First-principles data

[DFT (PBE)] orthorhombic In4PAs3 (No. 25), +1.2% equibiaxial strain in (001) (remark: without LO-TO splitting): highest phonon wavenumber at q = 0 (without LO–TO splitting) = 284 cm^-1
[optB88-vdW] tetragonal Pb2CGe (No. 115) (remark: without LO-TO splitting): highest phonon wavenumber at q = 0 (without LO–TO splitting) = 417 cm^-1
[Stillinger-Weber (force field)] trigonal HgCdSe2 (No. 156) (remark: without LO-TO splitting): highest phonon wavenumber at q = 0 (without LO–TO splitting) = 249 cm^-1
[DFT (PBEsol)] L12 Co3Ti (No. 221) (remark: without LO-TO splitting): highest phonon wavenumber at q = 0 (without LO–TO splitting) = 299 cm^-1
[DFT (PBE)] rock-salt MgS (Fm-3m), +1.5% biaxial strain in the (001) plane (remark: without LO-TO splitting): highest phonon wavenumber at q = 0 (without LO–TO splitting) = 250 cm^-1; vs experiment: unstrained MgS (Fm-3m): highest zone-centre phonon 240 cm⁻¹ (infrared spectroscopy)
[DFT (PBE)] NiSi2 (Fm-3m), -2% uniaxial strain along [111] (remark: without LO-TO splitting): highest phonon wavenumber at q = 0 (without LO–TO splitting) = 331 cm^-1
[MACE-MPA-0 (machine-learned potential)] rhombohedral In3BiO6 (No. 146) (remark: without LO-TO splitting): highest phonon wavenumber at q = 0 (without LO–TO splitting) = 543 cm^-1
[MACE-MPA-0 (machine-learned potential)] monoclinic AlY3O6 (No. 8) (remark: without LO-TO splitting): highest phonon wavenumber at q = 0 (without LO–TO splitting) = 774 cm^-1
[PET-OMAD-S (machine-learned potential)] rhombohedral InGaAsSb (No. 160) (remark: without LO-TO splitting): highest phonon wavenumber at q = 0 (without LO–TO splitting) = 234 cm^-1
[SevenNet-0 (machine-learned potential)] monoclinic Zn5Se2Te3 (No. 8) (remark: without LO-TO splitting): highest phonon wavenumber at q = 0 (without LO–TO splitting) = 188 cm^-1
[PBE+D3(BJ)] Zn2SeTe (P3m1), +3% uniaxial strain along [0001] (remark: without LO-TO splitting): highest phonon wavenumber at q = 0 (without LO–TO splitting) = 202 cm^-1
[MACE-MPA-0 (machine-learned potential)] rhombohedral HfMg2GeO6 (No. 146) (remark: without LO-TO splitting): highest phonon wavenumber at q = 0 (without LO–TO splitting) = 666 cm^-1